Calculated properties

Q: What does DFT (r2SCAN) give for Mn3InC (Pm-3m) (remark: doubtful: it includes the strain energy of another functional's geometry)?
A: The E_form is 0.03 eV atom⁻¹.

Task: estimate the DFT (PBE) result for Fe2Pt3PdNi2 (Pmm2).
Answer: E_form -0.16 eV atom⁻¹

Task: estimate the PET-OMat-S (machine-learned potential) result for a free-standing 2D crystal of BiSbSeTe2 (remark: doubtful: it includes the strain energy of another functional's geometry).
Answer: E_form -0.24 eV atom⁻¹

Task: estimate the DFT (r2SCAN) result for Ag3Au3In2 (P-6m2).
Answer: E_form -0.12 eV atom⁻¹

Task: estimate the DFT (r2SCAN) result for beta-SrSi2 (I41/amd).
Answer: E_form -0.41 eV atom⁻¹
When SrSi2 (I41/amd) is measured, the formation enthalpy is -120.9 kJ/mol (298 K, Knudsen effusion mass spectrometry and weight loss).

Q: What does DFT (LDA) give for Ag3Au3InSn (P-6m2) (1 + 1 superlattice) (remark: doubtful: it includes the strain energy of another functional's geometry)?
A: The E_form is -0.07 eV atom⁻¹.

Task: estimate the DFT (LDA) result for Ru2Co2Zn2SiGe (P-4m2) (1 + 1 superlattice) (remark: doubtful: it includes the strain energy of another functional's geometry).
Answer: E_form -0.28 eV atom⁻¹

Q: What does PET-OMAD-S (machine-learned potential) give for CaLaBi (Cmm2) (2 + 2 superlattice)?
A: The E_form is -0.74 eV atom⁻¹.